Simulation summary

1. Sn4PtNiFe2V4 [I-4], with the lattice vectors of Nb4Fe2NiPtSn4: HSE06 computed Eg^dir 1.191 eV, C11 192.4 GPa, C12 73.23 GPa, C13 68.63 GPa, C33 200.1 GPa, C44 -5.40 GPa
2. Cu3Mn2Ge [P63/mmc]: PBEsol (remark: not the ground state) net spin moment 1.21 μ_B/atom
3. Zr2CoNi [Amm2], -1% uniaxial strain along [001]: vdW-DF-C09 DOS near EF (about ±0.2 eV) 0.851 states/eV per atom, mean magnitude of the group velocity on the Fermi surface 3.028 10⁵ m/s
4. CoInF6 [R-3]: PET-OMat-S (machine-learned potential) cell volume per atom 13.7 Å3/atom
5. KN3 [R-3m]: MACE-MPA-0 (machine-learned potential) bulk modulus B0 26 GPa [experimental value: KN3 (I4/mcm): bulk modulus = 18.6 GPa (powder, X-ray equation of state)]
6. Pt2SnS2Se4 [P3m1], +1.5% uniaxial deformation along [0001]: r2SCAN+D3(BJ) energy relative to the unstrained structure 0.214 meV per atom, σ (uniaxial, tension positive) 0.321 GPa
7. AlCu2Ti [P4/mmm]: MACE-MPA-0 (machine-learned potential) Voigt–Reuss–Hill shear modulus 55.67 GPa, Hill-averaged Young's modulus 146.6 GPa, C11 162.1 GPa, C12 101.9 GPa, C13 123.7 GPa, C33 200.4 GPa
8. Zr2ScLiO6 [R3]: GW (G0W0 from PBEsol) computed Eg^dir 6.364 eV
9. Al4CuCo2 [C2/m]: MS-B86bl net spin moment 0.28 μ_B/atom
10. ZnMgSe2 [P3m1]: WC computed band-gap energy 1.54 eV
11. ZnCd3S2Te2 [Pmm2]: PBEsol E_f -0.48 eV atom⁻¹
12. NiIr8 [I4/mmm]: SCAN cell volume per atom 13.3 Å3/atom
13. NiCa2N2 [C2/m], +1% strain along [010], no Poisson relaxation: r2SCAN DOS near EF (about ±0.2 eV) 0.243 states/eV per atom
14. SnBr2 [Pnma], +1.5% uniaxial deformation along [001]: r2SCAN+rVV10 a 8.483 Å, lattice parameter b 4.185 Å, cell length c 10.61 Å, theoretical density 4.914 g/cm^3, average nearest-neighbor distance 2.813 Å, minimum first-shell coordination distance d_min of Sn 2.780 Å [experimental value: SnBr2 (Pnma): a = 8.394, b = 4.237, c = 10.525 Å (X-ray powder diffraction, on the paper's own axes); unstrained SnBr2 (Pnma): density = 4.92 g/cm³]
15. Y2Se3 [P-3m1], +2.25% [1-100]/[0001] shear strain: LDA strong-absorption onset (α = 10 μm⁻¹) 2.083 eV, R at 589 nm 34.28 %, index of refraction at 589 nm 3.757, imaginary part of the refractive index at 589 nm 0.487, index of refraction at 193 nm 1.690, imaginary part of the refractive index at 193 nm 2.237
16. MgLa2GeO6 [R-3], -2% biaxial strain in the (0001) plane: TASK (remark: doubtful) directionally averaged hole effective mass (harmonic mean) 1.700 m_0